How well do first-principles methods describe KCrUO6 (P21/c)?

Volume
- calculated, r2SCAN+U: 15.6 Å³/atom
- measured: 15.29 Å³/atom (293 K, diffraction)